{"compound": "V6AgAu", "space_group": "Pm-3", "method": "LDA", "remark": "doubtful: it includes the strain energy of another functional's geometry", "formation energy [eV per atom]": 0.1}
{"compound": "digallium pentatelluride (Ga2Te5)", "space_group": "I4/m", "system": "uniaxial ε_[100] = +3%, ε⊥ = 0", "method": "MS-PBEl", "remark": "doubtful", "mean electron effective mass [electron masses]": 0.21}
{"compound": "niobium monosulfide (NbS)", "space_group": "P-6m2", "system": "-0.75% uniaxial strain parallel to [1-100]", "method": "r²SCAN", "mean transverse strain [%]": 0.191}
{"compound": "AlPt12Fe3", "space_group": "P4/mmm", "method": "PBEsol+DMFT", "remark": "not the ground state", "largest lasting moment of a d shell in the paramagnet [μB]": 2.885, "largest instantaneous moment of a d shell [μB]": 3.028}
{"compound": "Zn3CdS2Se2", "space_group": "Pmm2", "method": "PBEsol", "lowest optical phonon at the zone centre (negative if imaginary) [cm⁻¹]": 47.54}
{"compound": "Mo2Si", "space_group": "P-31m", "system": "(0001) biaxial strain, ε = -1.5%", "method": "PBEsol", "density of states within about 0.2 eV of the Fermi level [states/eV per atom]": 0.487, "energy relative to the unstrained cell [meV/atom]": 2.592, "mean in-plane stress, positive in tension [GPa]": -1.403}
{"compound": "AuLiRb2H6", "space_group": "I4/mmm", "system": "uniaxial ε_[100] = +1%, ε⊥ = 0", "method": "r²SCAN", "energy relative to the unstrained cell [meV/atom]": 0.042, "uniaxial stress, positive in tension [GPa]": 0.290}
{"compound": "WPt5", "space_group": "P4/mmm", "system": "at 16 GPa", "method": "LDA", "calculated band gap [eV]": 0.0}
{"compound": "anti-CdCl2-type Cs2O", "space_group": "R-3m", "method": "PBEsol", "formation energy [eV per atom]": -1.1, "expt.": "formation enthalpy = -345.9 kJ/mol (298 K, thermochemical tables)"}
{"compound": "Al5CoRh4", "space_group": "P4/mmm", "method": "PBEsol", "density [g/cm³]": 7.869, "mean distance to the nearest neighbour [Å]": 2.538, "lattice constant a [Å]": 2.950, "lattice constant c [Å]": 14.68, "mean distance from the Rh site to its first shell of neighbours [Å]": 2.670}
{"compound": "Al2Ti6O", "space_group": "Fm-3m", "system": "at the lattice parameters of Ti6In2O", "method": "PBEsol0", "remark": "doubtful", "calculated band gap [eV]": 1.0}
{"compound": "AuSnBi", "space_group": "P-43m", "method": "PET-OMat-S (machine-learned potential)", "lowest optical phonon at the zone centre (negative if imaginary) [cm⁻¹]": 38.65}
{"compound": "PtTiZrHfS8", "space_group": "P2/m", "method": "r2SCAN+rVV10", "density [g/cm³]": 5.108, "mean distance to the nearest neighbour [Å]": 2.449, "lattice constant a [Å]": 6.065, "lattice constant b [Å]": 3.568, "lattice constant c [Å]": 11.55, "β of the conventional cell [°]": 90.72}
{"compound": "1T-niobium disulphide", "space_group": "P-3m1", "system": "+1% uniaxial strain parallel to [11-20]", "method": "rev-vdW-DF2", "calculated band gap [eV]": 0.0, "expt.": "unstrained NbS2 (P63/mmc): band gap = 0 eV (a metal, no gap)"}
{"compound": "HgAg4As2", "space_group": "R-3m", "method": "r²SCAN", "calculated band gap [eV]": 0.0}
{"compound": "molybdenum diselenide (MoSe2)", "space_group": "P2_1/m", "method": "rev-vdW-DF2", "remark": "doubtful", "density of states within about 0.2 eV of the Fermi level [states/eV per atom]": 0.228}
{"compound": "SnFe3", "space_group": "P6_3/mmc", "system": "-0.5% uniaxial strain parallel to [1-100]", "method": "AM05", "net magnetic moment [μB per atom]": 1.6, "expt.": "unstrained SnFe3 (P63/mmc): saturation moment per atom = 1.7 μB (single crystal, 2 K, SQUID magnetometry)"}
{"compound": "UBi2O6", "space_group": "P-3m1", "system": "+2% biaxial strain in the (0001) plane", "method": "PBEsol+SOC", "hole mass (harmonic mean over directions) [m_e]": 1.728, "energy relative to the unstrained cell [meV/atom]": 7.979, "mean in-plane stress, positive in tension [GPa]": 4.545}
{"compound": "Pd3Ca2As", "space_group": "R-3m", "method": "PET-OMat-S (machine-learned potential)", "elastic constant C44 [GPa]": 16.07, "Poisson's ratio (Hill average)": 0.370, "longitudinal speed of sound in a polycrystal [km/s]": 4.075, "transverse speed of sound in a polycrystal [km/s]": 1.853, "elastic Debye temperature [K]": 231.8}
{"compound": "Ba2Rh2Zn", "space_group": "C2/c", "method": "mBEEF", "density of states within about 0.2 eV of the Fermi level [states/eV per atom]": 0.385}
{"compound": "ZrTaCSn", "space_group": "P3m1", "system": "P3m1 order with 17% unlike pairs", "method": "BLYP", "remark": "doubtful: it includes the strain energy of another functional's geometry", "formation energy [eV per atom]": -0.5}
{"compound": "NaHTe", "space_group": "P2_1/m", "method": "AFQMC", "cohesive energy [eV/atom]": 2.442}
{"compound": "In5AlN3As3", "space_group": "P3m1", "method": "PBEsol", "formation energy [eV per atom]": 0.0}
{"compound": "Mo2Ti4ZrHfC6", "space_group": "Pm", "method": "r²SCAN", "mean distance from the Ti site to its 3 nearest neighbours [Å]": 2.119}
{"compound": "Ag2CoSc3", "space_group": "Cmmm", "system": "(001) biaxial strain, ε = +2.4%", "method": "HSE06", "volume [Å³ per atom]": 19}
{"compound": "C4H5NO4S", "space_group": "P-1", "system": "(100) biaxial strain, ε = -1%", "method": "PET-MAD-S 1.6+D3(BJ) (machine-learned potential)", "energy relative to the unstrained cell [meV/atom]": 0.117, "mean in-plane stress, positive in tension [GPa]": -0.176}
{"compound": "Pt12WMg3", "space_group": "P4/mmm", "method": "PBEsol+SOC", "density of states within about 0.4 eV of the Fermi level [states/eV per atom]": 0.697}
{"compound": "AlSe", "space_group": "Fm-3m", "method": "PBEsol", "volume [Å³ per atom]": 20}
{"compound": "Ni3Sr4As", "space_group": "Pmm2", "method": "PBEsol", "formation energy [eV per atom]": -0.3}
{"compound": "SnCo4Fe", "space_group": "C2/m", "method": "PBEsol", "net magnetic moment [μB per atom]": 1.2}
{"compound": "CoFeC", "space_group": "P2/m", "system": "two-up, two-down spin sequence", "method": "LDA", "calculated band gap [eV]": 0.0}
{"compound": "Zn4MgSe2Te3", "space_group": "R3m", "system": "+2% uniaxial strain parallel to [11-20]", "method": "r²SCAN", "hole mass (harmonic mean over directions) [m_e]": 0.301, "energy relative to the unstrained cell [meV/atom]": 2.017, "uniaxial stress, positive in tension [GPa]": 1.218}